First-principles data

PbFe2SnO6 (P4/mmm)
functional: MACE-MPA-0 (machine-learned potential)
stiffness matrix element C44: 30.11 GPa

hexagonal GaFe3Zr2 (P6_3/mmc), (10-10) biaxial strain, ε = +0.8%
functional: PBEsol
average DOS within approximately ±0.4 eV of the Fermi level: 0.716 states/eV per atom
DOS spin polarization near EF: 2.51 %
largest single-site spin moment (m_max): 1.532 Bohr magnetons
strain energy Es: 1.832 meV per atom
⟨σ∥⟩ (tension positive): 2.518 GPa

tetragonal VCuCsN2 (P-4m2)
functional: LDA
calculated energy gap: 0.00 eV

monoclinic Al4Mo6Nb5Ta (C2), (001) biaxial strain, ε = +1.2%
functional: r2SCAN
longest Ta bond length in the first coordination shell: 3.172 Å
ε⊥ (normal to the (001) plane): -0.717 %

monoclinic ordered CoGe0.5Si0.5 (P2_1), +2% [100] uniaxial strain, lateral dimensions fixed
functional: CHGNet 0.3.0+D3(BJ) (machine-learned potential)
strain energy Es: 3.582 meV per atom
tension-positive uniaxial stress: 4.610 GPa

WSiC2 (P3m1)
functional: PBE
average DOS within approximately ±0.4 eV of the Fermi level: 0.328 states/eV per atom

ReMoTe4, two-dimensional structure
functional: RPBE
average DOS within approximately ±0.2 eV of the Fermi level: 0.367 states/eV per atom

cubic Rb3Bi (Fm-3m)
functional: LDA
average DOS within approximately ±0.2 eV of the Fermi level: 0.031 states/eV per atom

orthorhombic HfGeO4 (Cmmm)
functional: PBE
electron band mass: 0.33 m_e

rutile NiF2 (P42/mnm)
functional: PBEsol
ΘD (elastic): 438.6 K
lab value: Debye temperature 459 K (single crystal, from elastic constants)

monoclinic NbTaLi2O6 (C2), uniaxial strain ε = -0.5% along [001]
functional: SevenNet-l3i5 (machine-learned potential)
cell volume per atom: 12.6 Å^3/atom

trigonal AlLaO3 (P3m1)
functional: PBE
softest optical mode frequency at q = 0 (negative if unstable): 108.0 1/cm

cubic PbCo6Y12 (Im-3)
functional: PBE
net spin moment: 0.00 μB/atom

tetragonal TaLaO4 (I-4m2), uniaxial strain ε = +0.5% along [110]
functional: optB88-vdW
strain energy Es: 0.118 meV per atom
tension-positive uniaxial stress: 0.451 GPa

Sn3Ge5 (Pm), at 2 GPa
functional: LDA
average DOS within approximately ±0.4 eV of the Fermi level: 0.085 states/eV per atom

SnSiO4 (Pc), +1% uniaxial strain along [010]
functional: PBEsol
strain energy Es: 0.011 meV per atom
tension-positive uniaxial stress: 0.231 GPa

trigonal Zn3PbMg2Te6 (P3m1)
functional: PBEsol
theoretical density: 5.239 g/cm3
average distance from each atom to its closest neighbor: 2.713 Å
a-axis length: 4.405 Å
c-axis length: 22.96 Å
mean distance between the lead site and the 4 closest atoms: 3.097 Å

tetragonal ordered Mg0.5Zn0.5O (P-4m2)
functional: PBE
a-axis length: 3.284 Å
c-axis length: 4.550 Å
theoretical density: 4.117 g/cm3
average distance from each atom to its closest neighbor: 1.991 Å
min. O–1NN distance: 1.985 Å
longest O bond length in the first coordination shell: 2.011 Å

tetragonal Al2YLaO6 (P4/mmm), at a pressure of 5 GPa
functional: MACE-MPA-0 (machine-learned potential)
cell volume per atom: 10.4 Å^3/atom

Pb3Zr2Se7 (I4/mmm)
functional: PET-OMat-S (machine-learned potential)
remark: without LO-TO splitting
highest-frequency Γ mode without LO–TO splitting: 237 1/cm

B-Ta2O5 (C2/c)
functional: PBEsol
calculated energy gap: 3.01 eV
lab value: Ta2O5 (phase not stated): band gap 4.2 eV (300 K)

monoclinic NiCo2IrSi8 (C2/m)
functional: MACE-MPA-0 (machine-learned potential)
formation energy from the elements: -0.47 eV/atom

trigonal ordered CdS0.5Se0.5 (P3m1), P3m1-ordered, unlike-pair fraction 38%
functional: Stillinger-Weber (force field)
relative energy vs. the P3m1 ordering with 25% heteroatomic pairs: 0.002 meV per atom

SnSTe, two-dimensional structure, cell parameters taken from MoSTe
functional: HSE06
remark: doubtful: this k-mesh is coarse for a metal
electron work function: 5.81 eV